First-principles data

crystal  symmetry  system  measured  functional  result
TiSi2O6  C222  -  -  DFT-PBEsol  computed energy band gap 4.29 eV
YTaCu2Si4  P4mm  -  -  PET-MAD-S 1.6 (machine-learned potential)  enthalpy of formation -0.38 eV per atom
ordered Mg0.5Zn0.5O  Pm  -  -  DFT-PBE  shortest bond length from Zn to its first coordination sphere 1.999 Å; maximum first-shell bond length around zinc 2.028 Å
SrZrNi4P4  C2/m  P = 6 GPa  -  DFT-PBEsol  density of states within about 0.2 eV of the Fermi energy 0.316 states/eV per atom
TiWC  P3m1  -1% biaxial strain in the (10-10) plane  -  SevenNet-0 (machine-learned potential)  V/N 12.8 Å^3/atom
CeYIr6B4  P6/mmm  with the lattice vectors of CeYCo6B4  -  DFT-PBEsol  avg. NN distance r_NN 2.199 Å; avg. NN distance at the Ir site (4 neighbors) 2.069 Å
Sn2BiNbO6  P4/mmm  -  -  DFT-PBEsol  V/N 14.7 Å^3/atom
cadmium(II) telluride  -  ε_[111] = -1.5%, uniaxial  -  DFT-PBE  strain energy 1.215 meV/atom; uniaxial normal stress (compression negative) -0.706 GPa
sodium hexafluorogallate  Fm-3m  with the lattice vectors of Na3InF6  -  AM05  conduction-band effective mass 0.56 mₑ
rhombohedral barium metatitanate  -  (0001)-plane biaxial strain: +2%  unstrained BaTiO3 (P4mm): smallest direct gap 3.05 eV (298 K, optical absorption)  GW (G0W0@LDA)  computed lowest direct bandgap 4.991 eV
Zr2PtNi  Amm2  +0.75% biaxial strain in the (001) plane  -  DFT-PBEsol  computed energy band gap 0.00 eV
fluorite cadmium difluoride  -  -  volume 13.03 Å³/atom (diffraction)  DFT-PBE  V/N 13.8 Å^3/atom